With HSE, we obtain for Sc8ZrN6 (R-3) (at 3 GPa) an atomic volume of 13.8 Å³/atom.
Calculations on rhombohedral KBe$_{2}$BO$_{3}$F$_{2}$ (R-3c) with r²SCAN yield an atomic volume of 11.6 Å³/atom. Measurements on it find a volume of 11.75 Å³/atom (291 K, diffraction).